Computed values

compound, space group, theory, result, experiment
Al2Se2ICl, Cm, r2SCAN+rVV10, "conduction-band density-of-states effective mass 1.8 m0; effective density of states in the conduction band at 300 K 6e+19 per cm³; ΔE to next CB 0.58 eV; effective mass (holes) 0.83 m0; m*_DOS,h 3.2 m0; 300 K effective density of valence-band states N_V 1.4e+20 per cm³", -
Y2Ru3Al, P63/mmc, DFT (r2SCAN), J_s 0.23 T; spin polarization of the density of states at the Fermi level -4 %, -
Ga4 S7 Sn1, No. 31, DFT (r2SCAN), mean atomic volume 24 Å³ per atom, "Ga4 S7 Sn1 (Pc): volume 22.91 Å³/atom (293 K, diffraction)"
Hf1 Ti3 Zn2, No. 123, DFT (r2SCAN), Zn NQCC (absolute value) 6.73 MHz; frequency of the uppermost Zn NQR line 2.02 MHz, -
Hf3Pd4Bi4, I-42m, hybrid DFT (HSE06), calculated lowest direct bandgap 0.96 eV; calculated E_g (with SOC) 0.36 eV; calculated min. direct gap (incl. SOC) 0.92 eV, -
Au2 Rh1 Sc1, No. 139, DFT (r2SCAN), free-carrier plasma frequency 3.54 eV; Fermi-surface rms average of v_F 5.29 ×10⁵ m/s; ρ_0λ product 22.6 ×10⁻¹⁶ Ω m²; lowest free-carrier plasma energy 2.94 eV; maximum Drude plasma frequency 4.50 eV; ρλ product along the best axis 14.9 ×10⁻¹⁶ Ω m², -
Mn3AsN, I4/mcm, DFT (r2SCAN), calculated band gap 0.0 eV, -
ZnIn2SeS3, P1, r2SCAN+rVV10, elastic constant C44 29.8 GPa; elastic constant C55 29.6 GPa; elastic constant C66 34.5 GPa; elastic constant C14 0.3 GPa; elastic constant C15 -2.4 GPa; elastic constant C16 3.2 GPa, -